Calculated properties

crystal, symmetry, functional, volume [Å3/atom], experiment
HfZrSe2Te2, P2/m, PBE+D3(BJ), 26.4, -
CrGeTe₂, "Pnnm, No. 58", PET-OMat-S (machine-learned potential), 25.9, -
ZnCd3S4, P-43m, MACE-MPA-0 (machine-learned potential), 24.6, -
ordered In₀.₈Al₀.₁Ga₀.₁P₀.₆As₀.₄, "P1, No. 1", DFT (PBE), 26.4, -
ordered InAs₀.₇₅Sb₀.₂₅, "P3m1, No. 156", PET-OMat-S+D3(BJ) (machine-learned potential), 30.2, -
NiAl, R-3m, PET-OMat-S (machine-learned potential), 12.6, NiAl (Pm-3m): volume 11.96 Å³/atom (diffraction)
LaAu2Sn, Fm-3m, DFT (PBE), 24.0, -
Cu, -, DFT (PBE), 11.8, volume 11.81 Å³/atom (diffraction)
ordered Al₀.₂₅Ga₀.₇₅N, "Cm, No. 8", PET-MAD-S 1.6+D3(BJ) (machine-learned potential), 11.0, -
ordered MgSn₀.₅Si₀.₅O₃, "R3, No. 146", DFT (PBEsol), 10.0, -
AuAg₃In, "Cm, No. 8", DFT (PBE), 19.3, -
PdNiSi₂, "P2₁, No. 4", PET-OMat-S (machine-learned potential), 13.0, -